First-principles data

PBEsol predicts that ScAlO3 perovskite [Pnma] (+1.5% biaxial strain in the (010) plane) has a volume of 9.4 Å³/atom. In the lab, unstrained ScAlO3 (Pnma) shows a volume of 9.30 Å³/atom (283 K, diffraction).
r²SCAN gives a two-dimensional structure of WTaS$_{4}$ (+1.5% uniaxial strain in its plane, at right angles to a shortest lattice vector) a calculated band gap of 0.00 eV.
PBE gives TaW$_{3}$ [P2/m] a formation energy of -0.07 eV/atom.
PBEsol predicts that HgMg$_{2}$SeTe$_{2}$ [I-4m2] (+1.2% biaxial strain in the (001) plane) has a lowest optical phonon at the zone centre (negative if imaginary) of 29.98 cm⁻¹.
r²SCAN+D3(BJ) gives ZrTaS$_{4}$ [P2/m] a density of 5.323 g/cm³, a mean distance to the nearest neighbour of 2.484 Å, a lattice constant a of 5.873 Å, a lattice constant b of 3.492 Å, a lattice constant c of 6.091 Å and a β of the conventional cell of 90.38 °.
PET-OMAD-S+D3(BJ) (machine-learned potential) predicts that AlGa$_{3}$N$_{4}$ [P3m1] has a volume of 11.0 Å³/atom.
PBEsol predicts that AlLiNa$_{2}$F$_{6}$ [Fm-3m] has a volume of 10.7 Å³/atom. Experiment gives AlLiNa2F6 (P21/c) a volume of 10.63 Å³/atom (293 K, diffraction).
r²SCAN predicts that ZnSn3O4 [Pmm2] has a hole mass (harmonic mean over directions) of 0.543 m_e.
r²SCAN+D3(BJ) predicts that AlB$_{7}$P$_{8}$ [Pmm2] has a longest distance from B to its first shell of neighbours of 1.916 Å.
PW91 gives W$_{2}$S$_{3}$Se [P3m1] a calculated smallest direct gap of 1.349 eV.
PBEsol gives ZrTiO$_{4}$ [Cmmm] a density of 4.873 g/cm³, a mean distance to the nearest neighbour of 1.986 Å, a lattice constant a of 6.641 Å, a lattice constant b of 6.707 Å, a lattice constant c of 3.108 Å and a shortest distance from Ti to another atom of 1.953 Å. Experiment gives ZrTiO4 (orthorhombic, Pbcn) a density of 5.15 g/cm³ (theoretical density from unit cell).
PBE+D3(BJ) gives InGa2N3 [I-4m2] (+2% uniaxial strain along [001]) a mean electron effective mass of 0.07 m_e.
MACE-MPA-0 (machine-learned potential) predicts that Bi2MnY [I4/mmm] has a shear modulus (Hill average) of 22.90 GPa, a Young's modulus (Hill average) of 60.58 GPa, an elastic constant C11 of 86.26 GPa, an elastic constant C12 of 48.58 GPa, an elastic constant C13 of 41.08 GPa and an elastic constant C33 of 79.84 GPa.
PBE+U predicts that Sn$_{9}$Ru$_{3}$Gd$_{2}$ [Cmcm] has a formation energy of -0.21 eV/atom.
PBEsol gives NbTaLi$_{2}$S$_{6}$ [R-3] a volume of 18.4 Å³/atom.
vdW-DF-cx gives Ti$_{3}$NbO$_{8}$ [P2/m] (-1% biaxial strain in the (010) plane) a volume of 10.6 Å³/atom.
PBEsol gives CoSbS [P2$_{1}$3] (-0.8% biaxial strain in the (001) plane) a lowest optical phonon at the zone centre (negative if imaginary) of 114.2 cm⁻¹.
PBEsol+U gives mawbyite (H$_{2}$PbFe$_{2}$As$_{2}$O$_{10}$) (no spin) (remark: doubtful: it includes the strain energy of another functional's geometry) an energy relative to the ferromagnetic start of 2083 meV per Fe atom.
PBE+U gives rhombohedral BiFeO3 [R3c] (-2% uniaxial strain along [0001]) a largest spin moment on one atom of 4.119 μB. When unstrained BiFeO3 (perovskite, R3c) is measured, the ordered moment is 3.7 μB (for Fe, neutron diffraction).
PBE gives a two-dimensional structure of PtSnS$_{4}$ (+3.6% biaxial strain in its plane) an electron affinity of 4.89 eV.
RPBE gives 3C-SiC (remark: without LO-TO splitting) a highest zone-center phonon frequency of 768 cm-1. In the lab, it shows a highest zone-centre phonon of 797.5 cm⁻¹ (3C (zinc blende), 292 K, FTIR reflectance).
PBEsol predicts that NbScCa$_{2}$O$_{6}$ [P4/mmm] (at 3 GPa) has a volume of 12.5 Å³/atom.
PBE+D3(BJ) gives BiSb$_{3}$SeTe$_{5}$ [R3m] (+2.25% shear strain between [100] and [010]) (remark: doubtful: the gap is so narrow that the bands may be crossed or inverted) a calculated smallest direct gap of 0.066 eV.
r²SCAN predicts that Hf$_{4}$Sr$_{2}$PbBaO$_{12}$ [I4/mmm] (+1% biaxial strain in the (001) plane, other dimensions held) (remark: doubtful) has a hole mass (harmonic mean over directions) of 1.423 m_e.